Calculated properties

We ran PET-OMAD-S (machine-learned potential) on CaCu5 (P6/mmm) ((0001) biaxial strain, ε = +1.5%) and found that its cell volume per atom is 14.8 Å³/atom.

We ran TPSS on AgAu3O2 (R-3m) ((0001) biaxial strain, ε = +0.75%) and found that its cell volume per atom is 17.9 Å³/atom.

When fcc Ni is calculated with EAM (force field), the cell volume per atom is 10.9 Å³/atom. As measured, it has a volume of 10.94 Å³/atom (diffraction).

We ran GGA-PBEsol on SnSiO4 (Cmmm) and found that its cell volume per atom is 10.0 Å³/atom.

We ran LDA on HfCrN2 (P-6m2) and found that its cell volume per atom is 9.6 Å³/atom.

When AlIn3N2As2 (Pm) is calculated with PET-OMAD-S (machine-learned potential), the cell volume per atom is 18.9 Å³/atom.

When β′-AgZn ([111] axis strained uniaxially by +2%) is calculated with r2SCAN+D3(BJ)-ATM, the cell volume per atom is 15.5 Å³/atom. As measured, unstrained AgZn (Pm-3m) has a volume of 15.72 Å³/atom (diffraction).

We ran LDA on B2NSb (P3m1) and found that its cell volume per atom is 11.4 Å³/atom.

We ran GGA-PBE on In3V3N8 (Pm) (+2.4% biaxial strain in the (001) plane) and found that its cell volume per atom is 15.2 Å³/atom.

We ran vdW-DF on Sr3V2O8 (R-3m) and found that its cell volume per atom is 15.1 Å³/atom. Experimentally, it has a volume of 14.10 Å³/atom (diffraction).

We ran PBE+U on Li5Ni3As4O16 (Pm) and found that its cell volume per atom is 10.9 Å³/atom.

When paraelectric SbSI (Pnma) (-1.2% uniaxial strain along [010]) is calculated with LDA, the cell volume per atom is 27.6 Å³/atom. Experimentally, unstrained SbSI (Pnma) has a volume of 29.73 Å³/atom (diffraction).